Calculated properties

We ran PET-OMAD-S (machine-learned potential) on ZrTiNb4N6 (space group C2) and found that its volume is 10.5 Å³/atom.
We ran rev-vdW-DF2 on Ge2SiC (space group P-6m2, #187) and found that its heat of formation is 1.22 eV/atom.
We ran DFT (PBE) on Li2GeCrS6 (space group R3, #146) (on the lattice of Li2GeMoS6) (remark: doubtful) and found that its mean density of states in a window of roughly ±0.2 eV centred on E_F is 0.176 states/eV per atom.
We ran DFT (PBEsol) on a 2D sheet of Ge2WCrTe6 and found that its total magnetic moment per atom is 0.27 Bohr magnetons per atom.
When BaSnO3 (Pm-3m) is measured, the highest zone-centre phonon is 723 cm⁻¹ (cubic perovskite, single crystal, LO3 mode, flux-grown, far-IR spectroscopy). When cubic BaSnO3 (space group Pm-3m) is calculated with PET-OMat-S (machine-learned potential) (remark: without LO-TO splitting), the ω_max(Γ) is 567 cm^-1.
We ran r2SCAN meta-GGA on sulvanite-type copper tantalum selenide (+2.4% uniaxial strain along [111]) and found that its reciprocal of the direction-averaged inverse hole effective mass is 0.681 m₀, its elastic strain energy is 2.069 meV/atom and its longitudinal stress in uniaxial tension (+) or compression (−) is 1.210 GPa.
Measurements on unstrained CdTe (F-43m) find a highest zone-centre phonon of 141 cm⁻¹ (Raman scattering). We ran Stillinger-Weber (force field) on cadmium(II) telluride (CdTe) (+2.4% uniaxial strain along [001]) (remark: without LO-TO splitting) and found that its ω_max(Γ) is 169 cm^-1.
When BiSbSe2Te (space group P2/m, #10) is calculated with PBE+D3(BJ), the cell length a is 7.226 Å, the b-axis lattice constant is 4.159 Å, the unit-cell parameter c is 9.904 Å, the ρ is 7.090 g/cm3, the average nearest-neighbor distance is 2.889 Å and the lattice angle β of the conventional cell is 104.1 °.